Simulation summary

crystal & space group & case & method & remark & volume [Å³/atom] & expt. \\
\hline
MgDy2S3 & P-3m1, #164 & - & DFT-r2SCAN & - & 20.8 & - \\
PdIn2 & Fm-3m & - & DFT-r2SCAN & - & 21.8 & - \\
Hf2TiTe6 & C2/m, #12 & +2% equibiaxial strain in (100) & rev-vdW-DF2 & - & 30.2 & - \\
Ta2Cr3Ni & R-3m, #166 & - & DFT-r2SCAN & - & 13.3 & - \\
Ag7Pb3 & C2/m, #12 & at p = 7.5 GPa & DFT-HSE06 & - & 19.3 & - \\
TiCo3B2 & P6/mmm, #191 & - & HSE12s & doubtful: the cell isn't fully relaxed & 9.6 & - \\
Au2CuIn4 & R-3m, #166 & - & r2SCAN+rVV10 & - & 21.5 & - \\
C6H6N2O2Te & P-1 & at 1.5 GPa & r2SCAN+D4+SOC & - & 10.4 & - \\
InS & Pnnm & - & DFT-r2SCAN & - & 24.8 & volume 23.29 Å³/atom (diffraction) \\
Ti2CrN & P6_3/mmc, #194 & - & DFT-r2SCAN & - & 12.8 & - \\
TiRu6Si5 & Cmmm, #65 & +1% strain applied along the [010] axis & DFT-r2SCAN & - & 12.7 & - \\
Tl3GaAlSb5 & Imm2, #44 & +0.8% equibiaxial strain in (010) & PET-OMat-S (machine-learned potential) & - & 35.6 & - \\
PbCdSTe & R3m, #160 & at p = 1 GPa & PET-MAD-S 1.6 (machine-learned potential) & - & 26.8 & - \\
CrSCl & Pmmn, #59 & - & rev-vdW-DF2 & - & 19.8 & - \\
ordered Cd0.75Mg0.25S0.5Te0.5 & Pmm2, #25 & -0.8% equibiaxial strain in (100) & DFT-PBEsol & - & 28.5 & - \\
Ta4Nb3W & P4/mmm, #123 & - & DFT-r2SCAN & - & 17.7 & - \\
Y3PdIn5 & P-62m & - & DFT-PBEsol & - & 23.3 & - \\
ordered RhIn0.2Al0.8 & P4/mmm, #123 & - & DFT-r2SCAN & - & 13.9 & - \\
CsBe4As3 & P4/mmm, #123 & +3% strain applied along the [001] axis & PET-MAD-S 1.6 (machine-learned potential) & - & 19.1 & - \\
NbW6Al & R-3m, #166 & - & DFT-PBEsol & - & 15.7 & - \\
W4NiGaS8 & F-43m, #216 & - & r2SCAN-L & - & 17.4 & - \\
Sc4PtNi2Ga & R-3m, #166 & - & DFT-PBEsol & - & 16.6 & - \\
RbAlP & C2/m, #12 & -0.8% strain applied along the [010] axis & DFT-r2SCAN & - & 25.8 & - \\
In8GaSi & P1, #1 & - & GAM & - & 24.9 & - \\
BaPtIrGa2 & I-4m2, #119 & - & MACE-MPA-0 (machine-learned potential) & - & 21.4 & - \\
scheelite CaWO4 & - & - & PET-OMat-S+D3(BJ) (machine-learned potential) & - & 13.2 & volume 13.03 Å³/atom (diffraction) \\
ordered Mg0.75Zn0.25O & Pmmm, #47 & +1% equibiaxial strain in (100) & DFT (LDA) & - & 9.3 & - \\
Hf3CoO & Cmcm, #63 & - & PET-OMat-S (machine-learned potential) & - & 15.7 & - \\
C8H7BrS2 & P-1, #2 & - & r2SCAN+D3(BJ) & - & 12.0 & - \\
Ca2Rh & Fm-3m, #225 & - & DFT-r2SCAN & - & 27.1 & - \\
Mo4AlGeC2 & P-6m2, #187 & +2.4% equibiaxial strain in (10-10) & HSEsol & - & 13.2 & - \\
TiGa7 & Fm-3m, #225 & -0.5% equibiaxial strain in (001) & PBEsol+SOC & - & 16.3 & - \\